Calculations on La3Cu2 in I4/mmm with r²SCAN yield a V/N of 27.0 Å3/atom. Calculations on Cu2GaAlS4 in Fmm2 with r²SCAN yield a V/N of 18.4 Å3/atom. With mBEEF, we obtain for BeCu2ZrS4 in C2 (remark: doubtful: it includes the strain energy of another functional's geometry) a total energy with respect to the I-42m-ordered phase of -4.955 meV per atom. With PET-OMat-S (machine-learned potential), we obtain for SiCoGe in Pnma (-1% [010] uniaxial strain) a V/N of 14.4 Å3/atom. Calculations on Pd4Cu3Ga in Cmmm (42% unlike-species pairs, Cmmm ordering) with PBEsol yield an E_form of -0.34 eV atom⁻¹. Calculations on Ca2FeO3Cl in P4/nmm (+1% isotropic strain within the (001) plane) with PBEsol yield a DOS within ~0.4 eV of EF of 0.389 states/eV per atom, an electron spin polarization in an energy window around EF of -68.97 %, a maximum local spin moment of 3.421 μ_B, an E_strain of 1.319 meV per atom and a ⟨σ∥⟩ (tension positive) of 1.948 GPa. Experiment gives unstrained Ca2FeO3Cl (P4/nmm) an ordered moment of 3.89 μB (for Fe, 4 K, neutron powder diffraction). Calculations on P in Pa-3 (under 4.5 GPa pressure) with rev-vdW-DF2 yield a V/N of 14.0 Å3/atom. In the lab, P (Cmce) at ambient pressure shows a volume of 19.03 Å³/atom (293 K, diffraction). With SevenNet-0 (machine-learned potential), we obtain for IrCo3Si8 in Cmmm a lowest zone-center optical phonon frequency (negative if imaginary) of -55.45 cm^-1. With optB88-vdW, we obtain for Cs2SeI6 in Fm-3m a Hill-averaged shear modulus GH of 7.07 GPa, an aggregate Young's modulus Y (VRH) of 18.24 GPa, a single-crystal elastic constant C11 of 20.31 GPa, a single-crystal elastic constant C12 of 11.53 GPa and a single-crystal elastic constant C44 of 9.73 GPa. With PBEsol, we obtain for FrNa2LiCu2P2 in C2/m (under 3 GPa pressure) a calculated min. direct gap of 0.280 eV. With PBEsol, we obtain for Pb2SnO4 in I4/mmm (under 3 GPa pressure) (remark: doubtful: two programs disagree under PBEsol) a strong optical absorption onset E_onset at 10 μm⁻¹ of 2.443 eV. With PBEsol+SOC, we obtain for Pd9NiAg2 in P4/mmm (-3% biaxial (001) strain at constant perpendicular cell length) (remark: doubtful: the k-mesh, or the interpolation on it, may be too coarse) a maximum local spin moment of 0.703 μ_B. With HSE06+D3, we obtain for beta-PbO (-1.6% [001] uniaxial strain) a V/N of 20.0 Å3/atom. When unstrained PbO (Pbcm) is measured, the volume is 19.30 Å³/atom (diffraction). Calculations on GaAlBP3 in Cm with SevenNet-0 (machine-learned potential) yield a Debye temperature derived from elastic moduli of 439.7 K. Calculations on FeNi3Si2 in P-6m2 with MACE-MPA-0 (machine-learned potential) yield a single-crystal elastic constant C11 of 269.5 GPa, a single-crystal elastic constant C12 of 287.0 GPa, a single-crystal elastic constant C13 of 109.8 GPa, a single-crystal elastic constant C33 of 343.6 GPa and a single-crystal elastic constant C44 of 36.60 GPa. Calculations on Li3AuZn in C2/c with r²SCAN yield an E_form of -0.34 eV atom⁻¹.